Hg2SSe (P3m1), +1% biaxial strain in the (0001) plane / PBEsol / unit-cell edge length a: 4.294 Å / c: 6.901 Å / mass density: 7.718 g cm⁻³ / mean nearest-neighbour (NN) spacing: 2.589 Å / minimum distance from Se to its nearest neighbors: 2.646 Å / maximum distance from Se to its first-shell neighbors: 2.678 Å
Ga2SeS, sheet, +2% uniaxial strain along a shortest lattice vector, other dimensions held / PBE / calculated Eg: 1.80 eV
CaHfAg₂Sn₄ (P4/mmm), -0.5% [110] uniaxial strain / PBE / D(E) averaged from about 0.2 eV below to about 0.2 eV above EF: 0.415 states/eV per atom / strain energy: 0.158 meV atom⁻¹ / uniaxial stress (+ tensile, − compressive): -0.423 GPa
MnFeCoAl (F4̄3m) / MACE-MPA-0 (machine-learned potential) / Voigt–Reuss–Hill shear modulus: 100.5 GPa / E_Hill: 254.0 GPa / stiffness matrix element C11: 252.3 GPa / stiffness matrix element C12: 142.3 GPa / stiffness matrix element C44: 150.4 GPa / Poisson's ratio (Hill): 0.263
Al3InN4 (Pm-3m) / r2SCAN / mean atomic volume: 9.6 Å³/atom
Ti3TaSi4 (Pmmm), -2.4% uniaxial strain along [001] / MACE-MPA-0 (machine-learned potential) / mean atomic volume: 14.8 Å³/atom
Pb₄ZnS₂Te₃ (Cm) / PBE / calculated Eg^dir: 1.275 eV
AuReO₄ (I4₁/a) / PBEsol (remark: doubtful: it relaxed to a cell whose proportions differ from the given one's by over 8%) / calculated Eg: 0.92 eV
KSrCoO₃ (Cmce) / PBE+U / mean atomic volume: 16.3 Å³/atom
AgCl (P6₃mc) / MACE-MPA-0 (machine-learned potential) / mean atomic volume: 28.1 Å³/atom; vs experiment: AgCl (Fm-3m): volume 21.33 Å³/atom (diffraction)
GeSiO₄ (P2₁/c), -1.5% [001] uniaxial strain / PBEsol / unit-cell edge length a: 5.096 Å / b: 4.352 Å / c: 5.041 Å / mass density: 5.327 g cm⁻³ / mean nearest-neighbour (NN) spacing: 1.786 Å / minimum distance from Si to its nearest neighbors: 1.764 Å
full-Heusler MnFe₂Si, -1% [111] uniaxial strain / PBE / magnetic moment per atom: 0.75 μB per atom; vs experiment: unstrained MnFe2Si (Fm-3m): saturation moment per atom 0.4625 μB (2 K, spontaneous magnetization)
PbSiO₃ (Pm3̄m) / PBEsol (remark: without LO-TO splitting) / highest Γ-point phonon frequency: 557 cm-1
RuCoNiSi₆ (P3m1), P = 5 GPa / PBEsol / D(E) averaged from about 0.2 eV below to about 0.2 eV above EF: 0.351 states/eV per atom
AuIn (P4/mmm) / PBE (remark: doubtful: it includes the strain energy of another functional's geometry) / heat of formation: -0.10 eV atom⁻¹; vs experiment: AuIn (phase not stated): formation enthalpy -10.8 kcal/mol (298.15 K)
WSnC₂ (P3m1) / PBE / heat of formation: 0.82 eV atom⁻¹